Ni7O8 (space group P21/m) | r2SCAN+U | V/N 9.4 Å^3/atom
UPd5Al2 (space group I4/mmm) | r2SCAN (remark: the magnetic order is undecided) | net magnetization 0.32 Bohr magnetons per atom
tetragonal Au2Mn6Pt (space group I4/mmm), double counting: fixed, kelvin: 600 | PBEsol+DMFT at 600 K with a fixed double counting, paramagnetic | gap in the paramagnetic DMFT spectral function 0.0 eV | largest long-lived local moment of the paramagnet along a single axis from dynamical mean-field theory 3.7 μB | max. local √⟨m_z²⟩ (DMFT) 3.87 μB
BaMgI4 (space group P4/nbm) | r2SCAN+rVV10 | ρ 4.35 g/cm^3 | energy above the convex hull of competing phases 66 meV atom⁻¹ | cohesive energy (E_coh) 3.24 eV/atom
orthorhombic Mn3S4 (space group Cmmm) | r2SCAN | V/N 18.1 Å^3/atom
Ag5Pb2O6 (space group P-31m) | PBEsol | net magnetization 0.00 Bohr magnetons per atom
tetragonal AgCl6Cs2Hg (space group I4/mmm) | a test of r2SCAN+rVV10's magnetic order (no splitting calculated) | average altermagnetic splitting ⟨ΔE⟩ from HSE06 0.000 eV
tetragonal BeH7Nb (space group I4/mmm) | r2SCAN | ρ 2.05 g/cm^3 | energy above the convex hull of competing phases 152 meV atom⁻¹ | cohesive energy (E_coh) 2.92 eV/atom
CuCoO2(OH)2 (space group Pm) | HSE06 | E_g (HSE06) 2.07 eV
tetragonal lithium metaphosphate (space group P4_122) | r2SCAN | net magnetization 0.00 Bohr magnetons per atom
tetragonal Ag2FeS4Sn (space group I-4) | r2SCAN | maximum local magnetic moment 3.27 μB | spontaneous magnetization 0.00 T | energy gain of the FM state over the most stable alternative spin configuration -5.3 meV per magnetic atom
orthorhombic Al2EuO6Y (space group Pmc2_1) | PBE | bulk modulus 183 GPa
hexagonal Br3KV (space group P6_3/mmc) | r2SCAN+U | E_form -1.51 eV/atom
monoclinic divanadium pentoxide (space group P2_1/m) | HSE06 | calculated E_g^dir 3.79 eV; vs experimental value: V2O5 (Pmmn): smallest direct gap = 2.3 eV (powder, diffuse reflectance)
Ba2Sr(PO4)2 (space group R-3m) | r2SCAN+rVV10 | V/N 14.0 Å^3/atom
tetragonal Ba2CoNiO5 (space group I4_1md) | r2SCAN | net magnetization 0.00 Bohr magnetons per atom